DFT results

Mg2Zn2S3Te (space group Amm2) (at 4 GPa) was studied in HSE06 hybrid DFT (remark: without LO-TO splitting), where its highest zone-center phonon frequency equals 418 cm-1.

Within r2SCAN meta-GGA, InTe-II (ε_[111] = -1%, uniaxial) (remark: without LO-TO splitting) is found to have a highest zone-center phonon frequency of 84 cm-1.

famatinite (Cu3SbS4) (uniaxial ε_[100] = +2%, ε_⊥ = 0) was studied in r2SCAN meta-GGA (remark: without LO-TO splitting), where its highest zone-center phonon frequency equals 306 cm-1. As measured, Cu3SbS4 (I-42m) has a highest zone-centre phonon of 340 cm⁻¹ (nanostructure, micro-Raman).

SnGeTiO6 (space group P312) was studied in rigid-ion Morse (force field) (remark: without LO-TO splitting), where its highest zone-center phonon frequency equals 852 cm-1.

Co2ZrP2 (space group P-3m1, #164) (ε_[11-20] = +1%, uniaxial) was studied in MACE-MPA-0 (machine-learned potential) (remark: without LO-TO splitting), where its highest zone-center phonon frequency equals 371 cm-1.

Within SevenNet-l3i5 (machine-learned potential), Ta2Ru3Al (space group Cmmm) (remark: doubtful: it relaxed to a cell whose proportions differ from the given one's by over 8%; without LO-TO splitting) is found to have a highest zone-center phonon frequency of 269 cm-1.

Li4RbCsF6 (space group Cmmm, #65) was studied in PET-MAD-S 1.6 (machine-learned potential) (remark: without LO-TO splitting), where its highest zone-center phonon frequency equals 446 cm-1.

Within HSE06 hybrid DFT, Al3CuNiPt (space group P4mm, #99) (remark: without LO-TO splitting) is found to have a highest zone-center phonon frequency of 373 cm-1.